| crystal | symmetry | system | theory | remark | result | experimental value |
|---|---|---|---|---|---|---|
| ordered Ta0.5Nb0.5As0.5P0.5 | #44 | (100) plane strained biaxially by -0.5% | PBE | - | average volume per atom 17 Å³ per atom | - |
| NbN | Fm-3m | - | PET-MAD-S 1.6 (machine-learned potential) | - | polycrystalline longitudinal elastic wave velocity vl 6.519 km s⁻¹; vt (polycrystal) 3.009 km s⁻¹; ΘD (elastic) 456.7 K | Debye temperature 363 K (calorimetric, heat capacity); NbN (hexagonal epsilon-NbN, P63/mmc): longitudinal speed of sound 8.77 km/s (ceramic, 300 K, ultrasonic interferometry), transverse speed of sound 4.91 km/s (ceramic, 300 K, ultrasonic interferometry) |
| wurtzite ZnS | P63mc | - | PBE | - | average volume per atom 20 Å³ per atom | volume 19.81 Å³/atom (diffraction) |
| SnF2 | #92 | (110) plane strained biaxially by +1% | PBE | - | average volume per atom 20 Å³ per atom | unstrained SnF2 (P212121): volume 18.11 Å³/atom (diffraction) |
| Pb2BaP2 | #164 | - | LDA | - | average volume per atom 29 Å³ per atom | - |
| Cu2Mg | #227 | (111) plane strained biaxially by -1.5% | PBE | - | mean density of states in a window of roughly ±0.2 eV centred on EF 0.407 states/eV per atom | - |
| TeMoO6 | #123 | - | PET-OMat-S (machine-learned potential) | - | bulk modulus B0 179 GPa | - |
| ordered Mg0.5Cd0.5Se0.75Te0.25 | #8 | +2.4% (001) biaxial strain, out-of-plane dimension fixed | PET-OMat-S (machine-learned potential) | - | elastic strain energy 9.666 meV atom⁻¹; average in-plane normal stress (+ tensile, − compressive) 2.040 GPa | - |
| Nb4C3 | R3m | - | PBE | - | average volume per atom 13 Å³ per atom | - |
| NiCuSrF6 | #163 | - | PBE+U | - | cell parameter a 5.347 Å; c 10.50 Å | - |
| PbSi | #225 | - | PET-OMAD-S (machine-learned potential) | - | average volume per atom 24 Å³ per atom | - |
| AlZnScO4 | #160 | - | PBEsol | - | average volume per atom 11 Å³ per atom | - |
| NaH2As3O9 | P-1 | +1% biaxial strain in the (001) plane, other dimensions held | PBEsol | - | calculated band-gap energy 2.7 eV | - |
| Ge2InSbS5 | #160 | - | LDA | - | average volume per atom 21 Å³ per atom | - |
| InGa5P3As3 | Cm | - | LDA | - | electron effective mass m* 0.07 m0 | - |
| ordered NbS0.75Se1.25 | #156 | (0001) plane strained biaxially by +1.5% | r2SCAN | doubtful: the average over energy may be far from the value at the Fermi level itself, and can even change the other way | mean density of states in a window of roughly ±0.4 eV centred on EF 0.698 states/eV per atom | - |
| WVSe4 | Cmmm | - | PBE | - | average volume per atom 21 Å³ per atom | - |
| Ag2GaFeTe4 | I-4 | on the lattice of Ag2GaAlTe4 | BLYP | - | mean density of states in a window of roughly ±0.2 eV centred on EF 0.590 states/eV per atom; spin polarization near the Fermi level -9.44 %; largest local magnetic moment (spin contribution) 3.124 μB | - |
| YbBaPCl | #160 | - | PBE | - | formation energy per atom -1.7 eV/atom | - |
| ordered W0.5Mo0.5S1.5Se0.5 | - | nanosheet | GLLB-SC | - | electron effective mass m* 0.38 m0 | - |
| cubic ZrO2 | - | - | LDA | doubtful: it includes the strain energy of another functional's geometry | formation energy per atom -3.8 eV/atom | ZrO2 (phase not stated): formation enthalpy -258.2 kcal/mol (298 K) |
| K6CSe | #166 | - | AM05 | without LO-TO splitting | ω_max(Γ) 287 1/cm | - |
| Mo3TaS4Se4 | #156 | (0001) plane strained biaxially by +2% | rev-vdW-DF2 | - | average volume per atom 20 Å³ per atom | - |
| WO3 | Pm-3m | -1% biaxial strain in the (001) plane | r2SCAN | - | average volume per atom 14 Å³ per atom | unstrained WO3 (P21/c): volume 13.24 Å³/atom (diffraction) |
| HfZr3C3N | R3m | - | PBEsol | - | mean density of states in a window of roughly ±0.2 eV centred on EF 0.159 states/eV per atom | - |
| Fe3Mn | #12 | - | PET-OMat-S (machine-learned potential) | - | lowest zone-center optical phonon frequency (negative if imaginary) 113.7 1/cm | - |
| ordered Ta0.5Nb0.5SeSI2 | - | nanosheet, +3% in-plane uniaxial strain perpendicular to the shortest lattice vector, other dimensions fixed | HSE06@PBE | - | EA 3.2 eV | - |
| MgZnSe2 | R3m | - | HSE06@PBE | - | calculated direct band gap 2.634 eV | - |
| SnSSe | - | nanosheet | HSEsol | doubtful | EA 5.8 eV | - |
| ordered Sn0.5Si0.5S2 | #5 | - | PBE+D3 | doubtful | hole effective mass mh* harmonically averaged over directions 1.472 m0 | - |
| NbTi2Hf2N5 | #160 | (0001) plane strained biaxially by +0.5% | PET-OMat-S (machine-learned potential) | - | average volume per atom 11 Å³ per atom | - |
| Pt2Mo2Se5Te3 | P3m1 | - | SevenNet-0 (machine-learned potential) | doubtful: it includes the strain energy of another functional's geometry | formation energy per atom -0.4 eV/atom | - |